Computed values

zinc molybdate (P2/c), -4.5% equibiaxial strain in (100), other strain components zero by r2SCAN (remark: without LO-TO splitting) → highest optical phonon frequency at Γ 929 cm^-1 [experimental value: unstrained ZnMoO4 (P2/c): highest zone-centre phonon 878 cm⁻¹ (powder, FT-Raman)]
Sn2Ba3O7 (Cmmm), +1% equibiaxial strain in (001) by r²SCAN+D3(BJ) → computed minimum direct band gap 2.577 eV
CuRhTiSi2 (I-4m2), using the ZrRhCuSi2 cell parameters by r2SCAN → computed E_gap 0.00 eV
GaAl4As5 (Imm2) by r2SCAN → orientationally averaged effective hole mass (harmonic average) 0.240 m_e
HfRhPtMg (I-4m2) by vdW-DF3-opt1 → electronic density of states near the Fermi level (within about 0.2 eV) 0.354 states/eV per atom, ⟨v_F⟩ 6.019 10⁵ m/s
HgMn3Te4 (P1) by HSE06 → computed E_gap 1.94 eV
Mg3SeTe2 (I-4m2) by GLLB-SC → electron effective mass m* 0.25 m_e
hexagonal BaBr2 (P-62m) by HSE06 → computed minimum direct band gap 4.995 eV
Ta6NiPt (Pm-3) by HSE06 → electronic density of states near the Fermi level (within about 0.2 eV) 0.685 states/eV per atom
B3AlP2Sb2 (P3m1) by r²SCAN+SOC → volume per atom 17.1 A^3/atom
Ba2HfO4 (I4/mmm) by r2SCAN → computed E_gap 3.85 eV
tantalum monoxide (P4/nmm) by rSCAN → electronic density of states near the Fermi level (within about 0.2 eV) 0.627 states/eV per atom, ⟨v_F⟩ 4.030 10⁵ m/s
Cr3VMo2Nb2C4 (I4mm) by PBEsol → B_0 284 GPa
YRu2P2 (I4/mmm) by HISS → computed E_gap 0.00 eV
ordered Sn0.25Si0.25Ge0.5 (Pmm2), -2.4% axial strain in the [100] direction by TPSS → volume per atom 25.3 A^3/atom
PtFrF6 (R-3m), -1% equibiaxial strain in (0001) by HSE03 (remark: doubtful: the cell isn't fully relaxed; without LO-TO splitting) → highest optical phonon frequency at Γ 655 cm^-1